Computed values

compound  symmetry  case  functional  remark  result  expt.
Mg2Zn2STe3  Pmm2  +2% uniaxial strain along [100]  DFT (LDA)  -  strain-induced change in total energy 1.828 meV atom⁻¹; uniaxial tensile stress (negative in compression) 1.066 GPa  -
Al2 As1 O8 P1  Cmmm  same cell size and shape as Al₂PSbO₈  r2SCAN+D3(BJ)  without LO-TO splitting  highest Γ-point phonon frequency 824 1/cm  -
copper nickel tin antimonide (Cu₄Ni₂Sn₃Sb₃)  R32  -  DFT-PBEsol  -  cell volume per atom 17.9 Å^3/atom  -
TiNi5  Cmmm  -  r2SCAN+rVV10  -  ΔHf -0.26 eV per atom  -
Sc7In  Fm-3m  -  DFT (LDA)  -  calculated band gap 0.00 eV  -
SrMgTl2  Fm-3m  -  DFT-HSE06  -  cell volume per atom 28.5 Å^3/atom  -
yttrium aluminum gallium nitride (YAl₂Ga₂N₅)  R3m  -  DFT-r2SCAN  -  static εr 12.6  -
2H-SnS₂  -  (101̄0) biaxial strain, ε = -0.8%  DFT (LDA)  without LO-TO splitting  highest Γ-point phonon frequency 339 1/cm  unstrained SnS2 (P-3m1): highest zone-centre phonon 339 cm⁻¹ (single crystal, room-temperature far-infrared reflectivity)